Q: What does r2SCAN+rVV10 give for BiClF2In2O3 (Pbcm)?
A: The volume is 14.6 Å^3/atom.

Q: What does r²SCAN give for Mn2NbO6Y (R3)?
A: The volume is 12.3 Å^3/atom.

Task: estimate the r2SCAN+U result for B2NiO6Zr (R-3).
Answer: volume 9.8 Å^3/atom

Task: estimate the r²SCAN result for Ag2Ga3Mg2NaS8 (P2).
Answer: volume 22.2 Å^3/atom

Q: What does r²SCAN give for Rh2Pd6Zn6Te (P4mm)?
A: The volume is 15.0 Å^3/atom.

Q: What does r²SCAN give for AlCd2LiP4Si (C2)?
A: The volume is 20.2 Å^3/atom.

Task: estimate the r²SCAN result for lead(II,IV) oxide (P42/mbc).
Answer: volume 18.8 Å^3/atom
Measurements on Pb3O4 (P42/mbc) find a volume of 18.20 Å³/atom (293 K, diffraction).

Q: What does r2SCAN+U give for CrMo2O10Ta (P4/n)?
A: The volume is 13.1 Å^3/atom.